rock-salt NbC (Fm-3m) by WC => volume 11 Å³ per atom [expt.: volume = 11.16 Å³/atom (diffraction)]
Hf<sub>2</sub>W<sub>2</sub>N<sub>3</sub> (Imm2), (010) biaxial strain, ε = -2% by r2SCAN => volume 12 Å³ per atom